{"compound": "NaCaBe2(BO3)2F", "space_group": "Cc", "observed": "volume 10.10 Å³/atom (293 K, diffraction)", "method": "DFT (r2SCAN)", "volume per atom [Å³ per atom]": 10.1}
{"compound": "Zr2N", "space_group": "P-31m", "method": "DFT (r2SCAN)", "volume per atom [Å³ per atom]": 16.0}
{"compound": "SnSe₃", "space_group": "P2₁/m", "method": "r2SCAN+rVV10", "volume per atom [Å³ per atom]": 27.2}
{"compound": "Pb₇SeBr₁₂", "space_group": "R3̄", "method": "r2SCAN+rVV10", "volume per atom [Å³ per atom]": 36.6}
{"compound": "B2 ScRh", "space_group": "Pm-3m", "observed": "volume 16.45 Å³/atom (diffraction)", "method": "DFT (r2SCAN)", "volume per atom [Å³ per atom]": 16.6}
{"compound": "wurtzite CoO", "observed": "CoO (Fm-3m): volume 9.71 Å³/atom (diffraction)", "method": "r2SCAN+U", "volume per atom [Å³ per atom]": 11.9}
{"compound": "SrAl2SiO3N2", "space_group": "P212121", "method": "DFT (r2SCAN)", "volume per atom [Å³ per atom]": 12.5}
{"compound": "LaRb₃Sb₂O₆", "space_group": "P3̄m1", "method": "r2SCAN+rVV10", "volume per atom [Å³ per atom]": 20.9}
{"compound": "Al₅Sr₂Li₅", "space_group": "Pmmm", "method": "r2SCAN+rVV10", "volume per atom [Å³ per atom]": 22.0}
{"compound": "CaRh2Ge2", "space_group": "I4/mmm", "method": "DFT (r2SCAN)", "volume per atom [Å³ per atom]": 17.9}
{"compound": "antiperovskite InNi₃N", "method": "r2SCAN+rVV10", "volume per atom [Å³ per atom]": 11.2}
{"compound": "2H-NbLiS₂", "observed": "volume 15.49 Å³/atom (diffraction)", "method": "r2SCAN+rVV10", "volume per atom [Å³ per atom]": 15.7}
{"compound": "SnCaSr", "space_group": "Pnma", "observed": "volume 35.12 Å³/atom (diffraction)", "method": "r2SCAN+rVV10", "volume per atom [Å³ per atom]": 34.5}
{"compound": "Mn₂BiO₆", "space_group": "P3̄1m", "method": "r2SCAN+U", "volume per atom [Å³ per atom]": 11.1}
{"compound": "GaMgTm", "space_group": "P6̄2m", "observed": "volume 21.75 Å³/atom (diffraction)", "method": "DFT (r2SCAN)", "volume per atom [Å³ per atom]": 21.6}
{"compound": "NbTeSe", "space_group": "R3m", "method": "DFT (r2SCAN)", "volume per atom [Å³ per atom]": 26.0}
{"compound": "Ta2Co3Si", "space_group": "P63/mmc", "method": "DFT (r2SCAN)", "volume per atom [Å³ per atom]": 12.5}
{"compound": "Ti₃Hf₂C₄", "space_group": "C2/m", "method": "DFT (r2SCAN)", "volume per atom [Å³ per atom]": 12.3}
{"compound": "WNiBa₂O₆", "space_group": "Fm3̄m", "observed": "volume 13.12 Å³/atom (diffraction)", "method": "hybrid DFT (HSE06)", "volume per atom [Å³ per atom]": 13.1}
{"compound": "TcMg₃N₄", "space_group": "Pmn2₁", "method": "DFT (r2SCAN)", "volume per atom [Å³ per atom]": 12.7}
{"compound": "GeSb₂Te₄", "space_group": "R3m", "method": "HSE06+D3", "volume per atom [Å³ per atom]": 29.6}
{"compound": "Cu₂AgSbS₄", "space_group": "I4̄2m", "method": "DFT (r2SCAN)", "volume per atom [Å³ per atom]": 20.8}
{"compound": "AgBaP", "space_group": "P6₃/mmc", "observed": "volume 25.76 Å³/atom (diffraction)", "method": "r2SCAN+rVV10", "volume per atom [Å³ per atom]": 25.7}
{"compound": "Cu3AsSe4", "space_group": "I-42m", "method": "DFT (r2SCAN)", "volume per atom [Å³ per atom]": 21.4}